BaPbTi$_2$O$_6$ (barium lead titanium oxide) (space group I4mm); DFT-r2SCAN; cell volume per atom 13.0 A^3/atom
Ti-Cu compound TiCu (space group P4/mmm); PET-MAD-S 1.6 (machine-learned potential) (remark: doubtful: it relaxed to a cell whose proportions differ from the given one's by over 8%); cell volume per atom 14.0 A^3/atom; vs experiment: volume 14.08 Å³/atom (diffraction)
H$_4$MnO$_2$BrCl (space group Cm); DFT-PBEsol (remark: not the ground state); cell volume per atom 13.6 A^3/atom
TaN (tantalum nitride) (space group P$\bar{6}$2m); DFT-PBE; cell volume per atom 11.5 A^3/atom; vs experiment: volume 11.34 Å³/atom (diffraction)
CaMgSe2 (space group P4/mmm); DFT-r2SCAN; cell volume per atom 23.6 A^3/atom
Al$_2$Ga$_3$P$_4$As (space group R3m); DFT-PBE; cell volume per atom 21.4 A^3/atom
rock salt BiY (space group Fm$\bar{3}$m); DFT-PBE; cell volume per atom 31.7 A^3/atom
ZrTe$_2$ (zirconium telluride) (space group P$\bar{3}$m1); DFT (LDA); cell volume per atom 27.4 A^3/atom
Cs-Au-Sn compound Cs$_4$Au$_7$Sn$_2$ (space group R$\bar{3}$m); PET-OMat-S (machine-learned potential); cell volume per atom 33.1 A^3/atom; vs experiment: volume 30.41 Å³/atom (diffraction)
half-Heusler TiNiGe (space group F-43m); DFT-PBEsol; cell volume per atom 14.6 A^3/atom
SnSi$_2$Ge$_3$ (space group Cmc2$_1$); DFT-PBEsol; cell volume per atom 23.3 A^3/atom
LiCrRu2 (space group Fm-3m); MACE-MPA-0 (machine-learned potential); cell volume per atom 12.3 A^3/atom
Nb$_2$TaZrHfN$_5$ (space group Imm2); SevenNet-0 (machine-learned potential); cell volume per atom 11.5 A^3/atom
TaWC2 (space group C2/m); DFT-PBEsol; cell volume per atom 10.6 A^3/atom
ScIn$_3$O$_6$ (scandium indium oxide) (space group R3); DFT (LDA); cell volume per atom 12.2 A^3/atom
sphalerite-type CdTe; SevenNet-0 (machine-learned potential); cell volume per atom 36.4 A^3/atom; vs experiment: volume 34.01 Å³/atom (diffraction)
ordered In$_{0.5}$Al$_{0.5}$N (space group Pmn2$_1$); rSCAN; cell volume per atom 12.7 A^3/atom
GeSi2 (space group P-1); PET-OMat-S (machine-learned potential); cell volume per atom 21.4 A^3/atom
Ge (space group Cmcm); DFT (LDA); cell volume per atom 21.8 A^3/atom; vs experiment: Ge (Fd-3m): volume 22.63 Å³/atom (298 K, diffraction)
Sb2Te3 (space group Immm); SevenNet-l3i5 (machine-learned potential); cell volume per atom 32.5 A^3/atom; vs experiment: Sb2Te3 (R-3m): volume 31.24 Å³/atom (diffraction)
2H-SiC (space group P6$_3$mc); PET-OMat-S (machine-learned potential); cell volume per atom 10.5 A^3/atom; vs experiment: volume 10.34 Å³/atom (diffraction)
Pd-Pt-Zn-Al compound Pd$_5$PtZnAl (space group P4/mmm); PET-OMat-S (machine-learned potential); cell volume per atom 14.9 A^3/atom
BiCa$_8$Sb$_3$O$_2$ (space group Amm2); DFT-PBE; cell volume per atom 26.3 A^3/atom
Ta-Zr-Nb-Sn compound Ta$_3$Zr$_2$NbSn$_2$ (space group Pm); DFT-PBE; cell volume per atom 20.2 A^3/atom
ScInSi2O7 (space group C2); DFT-PBEsol; cell volume per atom 11.8 A^3/atom
Sn$_3$SiGe$_2$O$_{12}$ (space group P2); MACE-MPA-0 (machine-learned potential); cell volume per atom 16.4 A^3/atom
Si$_4$Ge$_2$CSn (space group Pm); DFT-PBEsol; cell volume per atom 19.3 A^3/atom
CsRb$_2$TaO$_8$ (cesium rubidium tantalum oxide) (space group I$\bar{4}$2m); DFT (LDA); cell volume per atom 16.1 A^3/atom
black As; PBE+D3; cell volume per atom 23.4 A^3/atom; vs experiment: volume 22.13 Å³/atom (diffraction)
Ga$_3$PO$_7$ (space group R3m); GFN1-xTB (tight binding); cell volume per atom 11.8 A^3/atom; vs experiment: volume 10.98 Å³/atom (293 K, diffraction)
ordered NiSe$_{0.5}$S$_{0.5}$ (space group P$\bar{6}$m2); DFT-PBE; cell volume per atom 14.5 A^3/atom
ordered GaP$_{0.5}$As$_{0.5}$ (space group C2/m); PET-OMat-S (machine-learned potential); cell volume per atom 22.6 A^3/atom